* tetragonal BaMnFeAs2 [I-4m2]: GGA-PBEsol net spin moment 0.23 μB/atom
* tetragonal RbEu2F5 [I4/mcm]: GGA-PBE net spin moment 1.75 μB/atom
* orthorhombic LaZn [Cmcm]: r²SCAN net spin moment 0.13 μB/atom
* monoclinic Rb3BiO4 [P2/c]: r²SCAN net spin moment 0.00 μB/atom
* L21 DyAg2In: r²SCAN (remark: 4f moments left out) net spin moment 0.00 μB/atom
* tetragonal ThReSi [I41md]: r²SCAN net spin moment 0.00 μB/atom
* trigonal manganous chloride [P-3m1]: GGA-PBE net spin moment 0.83 μB/atom
* tetragonal lutetium orthotantalate [I41/amd]: r²SCAN net spin moment 0.00 μB/atom
* TmOI [P4/nmm]: vdW-DF-cx (remark: 4f moments left out) net spin moment 0.00 μB/atom
* Sr2CoB2O7 [P-421m]: r²SCAN net spin moment 0.00 μB/atom
* triclinic Li3Tl3Br10 [P-1]: r2SCAN+rVV10 net spin moment 0.00 μB/atom
* orthorhombic holmium trihydroxide [Imm2]: r2SCAN+rVV10 (remark: 4f moments left out) net spin moment 0.00 μB/atom; vs experiment: Ho(OH)3 (P63/m): net moment 1.09 μB/atom (along c, by magnetisation measurements, on a single crystal)
* spinel CoCr2O4 [Fd-3m]: r2SCAN+U+rVV10 net spin moment 0.43 μB/atom; vs experiment: saturation moment per atom 0.0257 μB (spinel, 0 K)
* rhombohedral technetium(III) chloride [R-3c]: r²SCAN net spin moment 0.00 μB/atom
* orthorhombic magnesium metasilicate [Pbcn]: r²SCAN net spin moment 0.00 μB/atom
* rhombohedral KMnWF6 [R3]: r2SCAN+U net spin moment 0.22 μB/atom
* Li7NdC2 [P4/mmm]: r2SCAN+rVV10 (remark: 4f moments left out) net spin moment 0.00 μB/atom
* Sr2CoO3Cl [P2/c]: r2SCAN+U net spin moment 0.00 μB/atom
* BaRh4O8 [I4/m]: GGA-PBE net spin moment 0.00 μB/atom
* cubic Ca2RuH6 [Fm-3m]: r²SCAN net spin moment 0.00 μB/atom
* V2O3F [Imma]: r2SCAN+U+rVV10 net spin moment 0.50 μB/atom
* monoclinic Na2MgSnS4 [P2/m]: r2SCAN+rVV10 net spin moment 0.00 μB/atom
* tetragonal ordered HgBr0.5Cl0.5 [I4mm]: r2SCAN+D4 net spin moment 0.00 μB/atom
* rhombohedral DyLuS3 [R32]: r2SCAN+rVV10 (remark: 4f moments left out) net spin moment 0.00 μB/atom
* monoclinic CoVO(AsO4) [C2/c]: r²SCAN net spin moment 0.12 μB/atom
* hexagonal Ba3Ag2AuBi3 [P-62m]: r²SCAN net spin moment 0.00 μB/atom
* hexagonal Ti5Ni3 [P63/mcm]: r²SCAN net spin moment 0.00 μB/atom
* CaBe2N2 [P-3m1]: r²SCAN net spin moment 0.00 μB/atom
* Gd4Ni3 [I-43d]: GGA-PBE net spin moment 0.00 μB/atom
* orthorhombic Rb3AuGe4 [Pmmn]: r2SCAN+rVV10 net spin moment 0.00 μB/atom
* CNBr3 [Pnma]: HSE06+D3 net spin moment 0.00 μB/atom
* trigonal LiMnRuBr6 [P312]: r2SCAN+U+rVV10 net spin moment 0.00 μB/atom